First-principles data

Compound, Symmetry, Case, Method, Remark, Result, experiment
trigonal Ga2AlN3, P3m1, -, HSE06@PBE, -, computed widest DOS gap near the Fermi level EF 3.770 eV; computed E_gap (HOMO-LUMO) 3.770 eV, "Ga2AlN3 (alloy, P63mc): band gap 4.09 eV (film, photoluminescence peak)"
(100) orthorhombic MnZnF2Cl2 surface, Cmmm, 13.6 Å film, GGA-PBEsol, -, net magnetic moment μ 0.83 Bohr magnetons per atom, -
tetragonal TaSiAs, P4/nmm, -, GGA-PBEsol, -, unit-cell parameter a 3.480 Å; c-axis lattice parameter 7.853 Å, "a = 3.499, c = 7.857 Å (tetragonal)"
GaAl4P5, R3m, "(11-20) surface, 7.8 Å film", SCAN, -, ionization potential (IP) 5.97 eV, -
Fe3Ni3O8, R-3m, -, LDA (VWN), doubtful, net magnetic moment μ 0.43 Bohr magnetons per atom, -
tetragonal Ca4PSbO, I4mm, -, GGA-PBEsol, doubtful, average ε∞ 8.901, -
spinel CdGa2O4, Fd-3m, "Zn substituting for Ga, 1 in 8", LDA, doubtful: it includes the strain energy of another functional's geometry, ΔE_sub 2.77 eV, -
BiSb3Se4Te2, -, "neutral bismuth-on-selenium antisite defect (BiSe) (site 2 of 4) in a sheet, 20-atom cell", HSE, doubtful, ionization potential (IP) 5.06 eV, -